Calculated properties

Ni$_{6}$CoSi$_{7}$ (P4/mmm) by DFT-PBEsol => formation energy -0.40 eV per atom
LaCoAl4 (Cmcm) by DFT-r2SCAN => formation energy -0.47 eV per atom
silver indium selenide (AgInSe$_{2}$) (Amm2) by DFT-PBEsol => formation energy -0.30 eV per atom [experiment: AgInSe2 (I-42d): formation enthalpy -241.8 kJ/mol]
In$_{3}$NAs$_{2}$ (P3m1) by DFT-r2SCAN => formation energy -0.08 eV per atom
andalusite (Al$_{2}$SiO$_{5}$) by DFT-r2SCAN => formation energy -3.26 eV per atom [experiment: formation enthalpy -2592 kJ/mol, or -3.358 eV/atom (298 K, NIST-JANAF thermochemical tables)]
CoC$_{4}$N$_{2}$H$_{4}$Br$_{2}$ (Cmmm) by DFT-r2SCAN (remark: doubtful: it includes the strain energy of another functional's geometry) => formation energy -0.22 eV per atom
NaZn$_{4}$As$_{3}$ (P4/mmm) by MACE-MPA-0 (machine-learned potential) => formation energy -0.22 eV per atom
HfZr$_{2}$Se$_{6}$ (P$\bar{3}$1m), P$\bar{3}$1m chemical order, 33% hetero-pairs by rev-vdW-DF2 => formation energy -1.37 eV per atom